With PBEsol, we obtain for Y2OS2 (P21/c) a cell volume per atom of 19 Å³ per atom. As measured, it has a volume of 19.20 Å³/atom (293 K, diffraction).
With PET-MAD-S 1.6 (machine-learned potential), we obtain for Ru$_4$Si$_3$Ge$_3$ (#21) a cell volume per atom of 15 Å³ per atom.
Calculations on a S dopant on a Br site (SBr) (site 2 of 2) in rhombohedral RbK2SbBr6 (R3) (1 in 18) with r2SCAN+D3(BJ)-ATM yield a total spin moment m$_s$ of the cell of 1 μB and a highest spin moment of any atom of 0.173 μB.
Calculations on Sc2ZnAl3 (Pmm2) with HSE06 yield an electronic density of states near the Fermi level (within about 0.4 eV) of 0.368 states/eV per atom, an arithmetic mean of the Voigt and Reuss shear moduli of 73.51 GPa, a modulus of elasticity (Hill average) of 172.1 GPa and an isotropic Poisson ratio (VRH) of 0.171.
With PBEsol, we obtain for a Cd atom occupying a Ga lattice site in Nb$_2$GaC MAX phase (1 in 8) a substitutional energy of 1.1 eV.
With r2SCAN, we obtain for Ta5Re6Si (Cmmm) a density of 17.99 g/cm3, an average nearest-neighbor distance of 2.717 angstrom, an a of 4.472 angstrom, a lattice parameter b of 13.41 angstrom, a unit-cell parameter c of 6.311 angstrom and a mean interatomic distance between tantalum and its 8 nearest neighbouring atoms of 2.739 angstrom.
Calculations on a Fe atom occupying a Co lattice site (3-fold site) in Co$_5$B$_2$Si (#69) (1 in 20) with r2SCAN yield an electronic density of states near the Fermi level (within about 0.4 eV) of 0.529 states/eV per atom, a degree of spin polarisation around E$_F$ of -28.64 %, a total spin moment m$_s$ of the cell of 22.27 μB and a highest spin moment of any atom of 1.992 μB.
Calculations on Ba$_2$ZnBiSb (#36) with r2SCAN yield an energy of mixing ΔE$_{mix}$ (reference states: Ba$_2$ZnBi$_2$ and Ba$_2$ZnSb$_2$, both in space group Cmc21) of -0.413 meV per atom.
Calculations on the LaRhNiGa$_2$(100) surface (#129) (4.3 Å film) with HSE06 (remark: doubtful: it includes the strain energy of another functional's geometry) yield a surface energy γ of 1.2 J/m2.
Calculations on a neutral Al vacancy in Ti2MnPt2PdAl2 (P-4m2) (32-atom cell) with r2SCAN yield an electronic density of states near the Fermi level (within about 0.4 eV) of 0.486 states/eV per atom.
With r2SCAN, we obtain for a (101) film of Rh5Zn (about 10 Å thick ({331} on the underlying cubic axes), with Ir for the outermost Rh) a work function of 5.0 eV.
With PBEsol, we obtain for the SrAg$_2$Te$_2$(11-20) surface (#164) (9.3 Å film) a VBM depth below vacuum of 4.4 eV.
With r2SCAN+rVV10, we obtain for the Ti$_3$Ru$_2$(101) surface (#123) (6.0 Å film) a surface energy γ of 3.0 J/m2.
Calculations on Hf substituting for Al in NiAs-type AlAs (P63/mmc) (1 in 18) with LDA (remark: doubtful: it includes the strain energy of another functional's geometry) yield a substitutional energy of -1.1 eV.
Calculations on Cu$_3$Nb$_2$O$_8$ (#2) with HSE06 (remark: not the ground state; doubtful) yield a computed max. energy gap near E$_F$ of 2.872 eV. In experiments on Cu3Nb2O8 (P-1), the band gap is 2.5 eV (film, 145 nm, 295 K, UV-vis absorption edge).
Calculations on the V$_3$Mo$_2$Pd(110) surface (#123) (8.7 Å film) with PET-OMat-S (machine-learned potential) yield a surface energy γ of 2.3 J/m2.
Calculations on Mo$_2$Sb$_3$ (#12) with MACE-MPA-0 (machine-learned potential) yield a B$_0$ of 130 GPa.
Calculations on the neutral P vacancy (site 3 of 4) in InGa$_6$P$_7$ (#1) (28-atom cell) with r2SCAN yield an average displacement of first-nearest-neighbor atoms away from the defect site of -0.145 angstrom and a max. displacement of host atoms of 0.528 angstrom.
Calculations on the neutral Mn vacancy (next to 2 Fe, 4 Mn and 8 Ni) in Mn$_4$FeNi$_5$ (#12) (30-atom cell) with PBEsol yield an average displacement of first-nearest-neighbor atoms away from the defect site of -0.046 angstrom and a max. displacement of host atoms of 0.179 angstrom.
Calculations on the CoIn$_2$(101) surface (#140) (6.3 Å film) with HSE06 (remark: doubtful: the cells may differ in a second way, such as a distortion that only some of them made, so their differences needn't come from the stated change) yield a magnetic moment per atom of 0.6 μB per atom.
With r2SCAN, we obtain for Zr$_6$Se$_3$S (#38) a ΔE$_f$ of -1.3 eV per atom.
With r2SCAN, we obtain for CdHg$_2$Te$_3$ (#36) a density of 6.989 g/cm3, an average nearest-neighbor distance of 2.842 angstrom, an a of 13.91 angstrom, a lattice parameter b of 8.034 angstrom, a unit-cell parameter c of 7.621 angstrom and a mean interatomic distance between cadmium and its 4 nearest neighbouring atoms of 2.842 angstrom.
Calculations on a sheet of CuC4N2H4Cl2 (C2/m) (1 layer) with rVV10 yield a cleaving energy of 0.4 J/m2.
Calculations on P substituting for N (site 1 of 3) in ScHf4N5 (C2/m) (1 in 15) with r2SCAN yield an electronic density of states near the Fermi level (within about 0.4 eV) of 0.272 states/eV per atom.